First-principles data

DFT (r2SCAN) gives the (210) surface of TiTaTc2 (space group Fm-3m) a surface energy σ of 3.27 J m⁻².
DFT (r2SCAN) predicts that triclinic Ba4O16RuSn11(001) (space group P1) has a surface energy σ of 0.37 J m⁻².
HSEsol gives BiCu8In4Al4Te15 (space group P1) a mean atomic volume of 28.2 Å^3/atom.
HSE06+D3 predicts that rhombohedral CdHgSeTe (space group R3m) has a theoretical smallest direct gap of 0.48 eV, a theoretical E_gap with SO coupling of 0.18 eV, a mass per unit volume of 7.05 g/cm^3 and an energy relative to competing phases of 39 meV/atom.
derived from HSE06, and from the study of self-trapping (r2SCAN, with the carrier's self-interaction removed), with any spin-orbit correction predicts that zircon-type BO4Ta has a theoretical bandgap with any SOC correction, minus the depth of the hole polaron level of 4.24 eV.
evGW0 from r2SCAN predicts that Be2Sn2AsP3 (space group C2) has a lowest direct quasiparticle bandgap at the evGW₀ level of 1.83 eV.
DFT (r2SCAN) gives monoclinic C5Gd4Ni3(201) (space group C2/m) a work function of 3.11 eV.
DFT (r2SCAN) gives tetragonal Li2SiTe4Zn(101) (space group I-42m) a surface energy σ of 0.30 J m⁻².
r2SCAN+rVV10 predicts that monoclinic B2S6Sr3 (space group C2/c) has a K_0 of 42 GPa.
hybrid DFT (HSE06) predicts that triclinic CoN32Ta16Zn7 (space group P1) has a theoretical band gap of 1.96 eV.
r2SCAN+rVV10 gives triclinic Bi2Rh a K_0 of 47 GPa.
hybrid DFT (HSE06) gives SrTiSi2O7 (space group Cmcm) a magnetic moment of 0.00 μ_B/atom.
evGW0 from r2SCAN predicts that cubic Ge3O8Zn2 (space group P4_332) has a lowest direct quasiparticle bandgap at the evGW₀ level of 5.66 eV.
DFT (r2SCAN) predicts that hexagonal Fe3Zr (space group P6_3/mmc) has an average energy of a set of vacancies of 2.26 eV.
the study of doping limits (r2SCAN+rVV10, against HSE06's band edges) predicts that tetragonal As2Ga4GeTe (space group I-42m) has an n-type doping limit below the conduction band minimum of 0.51 eV and a p-type Fermi level limit above E_v of 0.11 eV.
r2SCAN+rVV10 predicts that monoclinic CdCu2GeS4 (space group Pc) has a mean atomic volume of 19.6 Å^3/atom. Experiment gives CdCu2GeS4 (Pmn21) a volume of 19.85 Å³/atom (diffraction).